Computed values

formula	symmetry	system	method	remark	result	experiment
PdNiGe2	Pmn21	(1 0 0) face, 5.3-Å-thick slab	r2SCAN	-	D(E) averaged from about 0.2 eV below to about 0.2 eV above EF 0.425 states/eV per atom	-
HfTiVN3	P-3m1	Zr substituting for Ti, 25% Zr	PBEsol	-	D(E) averaged from about 0.4 eV below to about 0.4 eV above EF 0.512 states/eV per atom	-
rock-salt AlN	-	(1 1 0) face, 15.7-Å-thick slab	PBEsol	-	electron affinity (EA) 3.36 eV	AlN (P63mc): electron affinity 1.9 eV
cubic BaZrO3	Pm-3m	-	WC	-	K0 160 GPa	-
KNa3Ta2Nb2O12	P-4m2	-	PBE	doubtful	hole eff. mass (directional harmonic avg.) 1.628 m_e	-
MoSSe	P-6m2	-	mBJ	-	calculated maximum gap around the Fermi energy 0.630 eV; calculated HOMO-LUMO gap 0.630 eV	MoSSe (Janus 1H monolayer, P3m1): optical gap 1.75 eV (monolayer, 77 K, photoluminescence)
TiSnSe4	C2/m	atomically thin sheet, layer count 3	PBE+D3(BJ)	doubtful	cleaving energy 0.41 J m⁻²	-
LiNiOS	R3m	(11-20) face, 9.1-Å-thick slab	PBEsol	-	workfunction 4.55 eV	-
cubic CdS	F-43m	(1 1 0) face, 8.2-Å-thick slab	HSE06	-	calculated band-gap energy 2.75 eV	bulk CdS (cubic, F-43m): band gap 2.5 eV (298 K)
Ta2O5	Pmmn	(0 1 0) face, 6.6-Å-thick slab	HSE06@PBE	-	calculated band-gap energy 3.73 eV	Ta2O5 (phase not stated): band gap 4.0 eV (n-type)
TiBrCl	P4/nmm	-	rSCAN	-	net magnetization 0.67 μ_B/atom	-
VOCl	Pmmn	atomically thin sheet, layer count 2	RPBE	-	workfunction 5.14 eV	-
ordered Ta0.5Nb0.5Ru	P2/m	(1 0 0) face, 13.5-Å-thick slab	r2SCAN	doubtful: it includes the strain energy of another functional's geometry	surface formation energy 2.33 J m⁻²	-
HfGa2-type TiAl2	-	-	LDA	-	D(E) averaged from about 0.4 eV below to about 0.4 eV above EF 0.454 states/eV per atom	-
InAl4P3As2	Cm	neutral Al-on-As antisite (site 1 of 2), 30-atom cell	revPBE	doubtful: the moment doesn't fit the electron count, so bands are partly filled on this k-mesh	calculated maximum gap around the Fermi energy 0.306 eV; calculated HOMO-LUMO gap 0.000 eV	-
Mg2Hg	Pnma	(100) surface, 6.1 Å film	PBEsol	-	workfunction 3.58 eV	-